Simulation summary

Formula & Symmetry & System & lab value & Theory & Energy of formation [eV per atom] \\
\hline
O$_3$PbZr & R3c, no. 161 & - & - & r²SCAN & -2.7 \\
BLaO$_3$ & R3m, no. 160 & - & - & r²SCAN & -3.3 \\
B$_2$PS$_3$W & P$\bar{3}$m1, no. 164 & - & - & r2SCAN+rVV10 & -0.5 \\
B2 ClNa & - & - & ClNa (phase not stated): formation enthalpy -411 kJ/mol (standard enthalpy) & PBE & -1.7 \\
Mn$_5$Rb$_2$S$_6$ & F222, no. 22 & - & - & PBE & -0.9 \\
B$_2$CrFeO$_6$ & R$\bar{3}$, no. 148 & - & - & PBE & -2.0 \\
HgS$_2$Tl$_2$ & Ibam, no. 72 & spin-restricted & - & r2SCAN+rVV10 & -0.3 \\
ScFe6Ga6 & P6/mmm & - & - & r²SCAN & -0.3 \\
Ba$_2$CoO$_6$Sb & R$\bar{3}$m, no. 166 & - & - & r²SCAN & -2.2 \\
BaCrO$_4$Rb & Ama2, no. 40 & - & - & r2SCAN+U & -2.4 \\
MnVO4 & Cmmm & - & - & r2SCAN+U & -2.2 \\
B$_2$Ni$_2$Tm & C2/c, no. 15 & - & - & PBE & -0.4 \\
Au$_3$Tm & Pmmn, no. 59 & - & - & r²SCAN & -0.8 \\
Rh$_3$SeY & Pm$\bar{3}$m, no. 221 & spin-restricted & - & r²SCAN & -0.2 \\
AlMnNi$_2$ & I4/mmm, no. 139 & - & AlMnNi2 (alloy, Pm-3m): formation enthalpy -0.3317 eV/atom (high-temperature direct reaction calorimetry) & r²SCAN & -0.5 \\
Au$_2$Cl$_6$Tc & P$\bar{1}$, no. 2 & - & - & r2SCAN+rVV10 & -0.7 \\